| crystal | space group | system | lab value | functional | remark | result |
|---|---|---|---|---|---|---|
| GeSiO4 | I41md | +2.25% uniaxial strain along [001] | - | DFT-PBEsol | - | reciprocal of the direction-averaged inverse hole effective mass 1.214 m0; E<sub>strain</sub> 6.376 meV/atom; uniaxial normal stress (compression negative) 10.60 GPa |
| VTi<sub>3</sub>O<sub>8</sub> | P6<sub>3</sub>mc | - | - | DFT (LDA) | - | magnetization M 0.08 μB/atom |
| Au<sub>2</sub>LiKS<sub>2</sub> | Amm2 | +0.8% (001) biaxial strain | - | r²SCAN+D3(BJ)-ATM | - | lowest optical-branch frequency at the BZ center (negative for an imaginary mode) -163.6 cm-1 |
| Co<sub>2</sub>CaSrO<sub>4</sub> | I4/mmm | - | - | DFT-PBE | - | D<sub>calc</sub> 5.108 g/cm³; mean nearest-neighbor separation 2.081 Å; lattice constant a 5.424 Å; cell length c 6.840 Å; average distance from the Co site to its 4 nearest neighbors 1.918 Å |
| Mo<sub>2</sub>VTaSe<sub>8</sub> | - | 2D sheet | - | DFT-r2SCAN | - | magnetization M 0.16 μB/atom |
| Zr2TiN3 | P2/m | - | - | DFT-PBE | - | D<sub>calc</sub> 6.623 g/cm³; mean nearest-neighbor separation 2.213 Å; lattice constant a 5.508 Å; b 3.181 Å; cell length c 7.794 Å; lattice angle β of the conventional cell 90.01 deg |
| TiSiO<sub>4</sub> | C2 | +1% (001) biaxial strain | - | DFT-PBEsol | - | E<sub>strain</sub> 1.828 meV/atom; mean in-plane normal stress in the tension-positive convention 1.587 GPa |
| MoSTe | - | 2D sheet, -1.5% in-plane biaxial strain | - | PET-MAD-S 1.6 (machine-learned potential) | - | E<sub>strain</sub> 5.367 meV/atom; mean in-plane stress (σ<sub>xx</sub> + σ<sub>yy</sub>)/2 (negative in compression) -1.820 N/m |
| ZrO<sub>2</sub> | P4<sub>2</sub>/nmc | - | Young's modulus = 207 GPa (tetragonal, ceramic); ZrO2 (monoclinic, P21/c): shear modulus = 96 GPa (polycrystal, 298 K) | PET-OMat-S+D3(BJ) (machine-learned potential) | - | modulus of rigidity (Hill average) 74.85 GPa; polycrystalline Young's modulus (Hill) 197.3 GPa; second-order elastic constant C<sub>11</sub> 364.7 GPa; second-order elastic constant C<sub>12</sub> 212.8 GPa; second-order elastic constant C<sub>13</sub> 60.47 GPa; second-order elastic constant C<sub>33</sub> 286.1 GPa |
| CoLiKF<sub>4</sub> | P6<sub>3</sub> | - | - | PBE+U | - | magnetization M 0.43 μB/atom |
| Cd<sub>3</sub>Mg<sub>2</sub>SeTe<sub>4</sub> | R3m | - | - | DFT-PBE | - | average electron effective mass 0.10 m0 |
| wurtzite AlN | P63mc | -1.5% uniaxial strain along [11-20] | - | revPBE+D3 | - | average electron effective mass 0.31 m0 |
| Bi<sub>2</sub>K | Fd-3m | - | - | optB88-vdW | - | bulk modulus B 31 GPa |
| CsMgI3 | P63/mmc | on the lattice of CsMnI3 | unstrained CsMgI3 (CsNiCl3 type, P63/mmc): band gap = 4.8 eV (approximate value) | r²SCANh | - | calculated direct gap E<sub>g</sub>,dir 4.420 eV |
| B<sub>2</sub>NP | Cm | +1.5% (001) biaxial strain | - | HSE06@PBE | - | calculated E<sub>gap</sub> 1.86 eV |
| NbHf<sub>3</sub>O<sub>8</sub> | P-4m2 | -2% (001) biaxial strain | - | DFT-PBE | doubtful | E<sub>strain</sub> 16.02 meV/atom |
| AlGa<sub>6</sub>Sb<sub>7</sub> | Imm2 | pressure: 1.5 GPa | - | LAK | - | average electron effective mass 0.03 m0 |
| NbWS2Se2 | P-6m2 | at 1.5 GPa | - | DFT (LDA) | - | electronic density of states near the Fermi level (within about 0.2 eV) 0.484 states/eV per atom |
| Bi<sub>2</sub>In<sub>2</sub>YK | Pmm2 | pressure: 3 GPa | - | DFT (LDA) | - | cell volume per atom 26.9 Å³/atom |
| MoTa<sub>4</sub>S<sub>8</sub> | P-3m1 | ε_[0001] = +2.25%, uniaxial | - | PBE+D3(BJ) | - | lattice constant a 3.277 Å; cell length c 24.55 Å; D<sub>calc</sub> 7.830 g/cm³; mean nearest-neighbor separation 2.465 Å; minimum first-shell distance around Ta 2.460 Å; longest Ta bond length in the first coordination shell 2.477 Å |
| face-centered cubic Pd | - | - | a = 3.875 Å (corrected for zero-point effects), density = 12 g/cm³ (cubic, 293 K) | DFT (LDA) | - | lattice constant a 3.844 Å; D<sub>calc</sub> 12.44 g/cm³; mean nearest-neighbor separation 2.718 Å |
| Co<sub>3</sub>La<sub>2</sub> | Cmce | -2% (001) biaxial strain | Co3La2 (Cmce): a = 4.853, b = 10.35, c = 7.801 Å (diffraction, on the paper's own axes) | DFT-PBEsol | - | lattice constant a 4.598 Å; b 9.925 Å; cell length c 7.900 Å; D<sub>calc</sub> 8.375 g/cm³; mean nearest-neighbor separation 2.545 Å; minimum first-shell distance around La 2.846 Å |
| AlInCu<sub>2</sub>O<sub>4</sub> | C2/m | sheared by +3% between the [001] and [010] axes | - | vdW-DF-cx | - | calculated direct gap E<sub>g</sub>,dir 1.179 eV |
| WNbS<sub>3</sub>Te | Pm | - | - | PBE+D3(BJ) | - | lattice constant a 5.740 Å; b 3.305 Å; cell length c 12.31 Å; D<sub>calc</sub> 7.117 g/cm³; mean nearest-neighbor separation 2.472 Å; lattice angle β of the conventional cell 90.08 deg |
| Mo2Pt3Pd | Pmm2 | +2% biaxial strain in the (001) plane | - | DFT-r2SCAN | - | calculated E<sub>gap</sub> 0.00 eV |
| Ge6SeTe5 | Cm | +2% biaxial strain in the (001) plane, other dimensions held | - | DFT-r2SCAN | - | average electron effective mass 0.25 m0 |
| Ba<sub>3</sub>NP | Pm-3m | keeping the Sr<sub>3</sub>NP lattice | - | DFT-PBEsol | - | mean nearest-neighbor separation 2.715 Å; average distance from the Ba site to its 2 nearest neighbors 2.508 Å |
| TaScCl<sub>8</sub> | P2 | - | - | GLLB-SC | doubtful | reciprocal of the direction-averaged inverse hole effective mass 2.303 m0 |
| GeBiInS4 | I-4m2 | at 2 GPa | - | DFT-PBE | - | lattice constant a 5.502 Å; cell length c 10.68 Å; D<sub>calc</sub> 5.390 g/cm³; mean nearest-neighbor separation 2.597 Å; average first-shell bond length around the S site 2.714 Å |
| Ca<sub>2</sub>NH | P-3m1 | - | - | DFT-PBE | without LO-TO splitting | highest-frequency Γ mode without LO–TO splitting 738 cm-1 |
| Mo<sub>3</sub>Nb<sub>3</sub>Ti<sub>2</sub> | Pmm2 | +1.2% (010) biaxial strain | - | DFT-PBE | - | electronic density of states near the Fermi level (within about 0.2 eV) 1.326 states/eV per atom; E<sub>strain</sub> 2.947 meV/atom; mean in-plane normal stress in the tension-positive convention 2.388 GPa |
| TiAsCl | P3m1 | -0.5% (0001) biaxial strain | - | PBEsol0 | - | calculated direct gap E<sub>g</sub>,dir 2.194 eV |